Task: estimate the PET-OMat-S (machine-learned potential) result for rhombohedral Mn₂STe (space group R3̄m) (+2.4% strain along the [0001] axis, no transverse cell relaxation).
Answer: energy relative to the unstrained cell 3.722 meV/atom and uniaxial stress, positive in tension 2.442 GPa

Q: What does PBE give for cubic SrPbTi₂O₆ (space group Fm3̄m)?
A: The bulk modulus is 172 GPa.

Q: What does LDA give for Mn2Co4GeSb (space group R-3m) (-3% biaxial strain in the (0001) plane, other dimensions held)?
A: The largest spin moment on one atom is 2.878 μB, the energy relative to the unstrained cell is 35.70 meV/atom and the mean in-plane stress, positive in tension is -17.33 GPa.

Q: What does PET-OMat-S (machine-learned potential) give for zinc-blende AlP (space group F4̄3m) (strained +2.25% in shear between [110] and [001])?
A: The energy relative to the unstrained cell is 2.142 meV/atom and the shear stress is 1.411 GPa.

Task: estimate the PBE result for tetragonal K₂La₂Ti₃O₁₀ (space group I4/mmm) ((110)-plane biaxial strain: -0.8%).
Answer: strain normal to the (110) plane 0.432 %

Q: What does PBE+D3(BJ) give for demicheleite-(Br) (BiSBr) (space group Pnma) (-2% biaxial strain in the (010) plane)?
A: The lattice constant a is 7.992 Å, the lattice constant b is 4.113 Å, the lattice constant c is 9.514 Å, the density is 6.816 g/cm³, the mean distance to the nearest neighbour is 2.769 Å and the shortest distance from Bi to its first shell of neighbours is 2.628 Å.
Experiment gives BiSBr (Pnma) a = 8.155, b = 4.064, c = 9.86 Å (powder X-ray diffraction, on the paper's own axes). Experiment gives unstrained BiSBr (Pnma) a density of 6.83 g/cm³ (298 K, X-ray).

Task: estimate the PBEsol result for monoclinic Sc₂GaAlO₆ (space group Cm) (+0.75% [100] uniaxial strain).
Answer: lattice constant a 11.85 Å, lattice constant b 3.052 Å, lattice constant c 6.348 Å, density 4.277 g/cm³, mean distance to the nearest neighbour 1.924 Å and shortest distance from Al to its first shell of neighbours 1.912 Å

Task: estimate the PBE result for hexagonal LuS (space group P6₃/mmc).
Answer: density of states within about 0.2 eV of the Fermi level 0.603 states/eV per atom, mean Fermi velocity 4.590 10⁵ m/s and energy relative to the rocksalt structure 87.64 meV/atom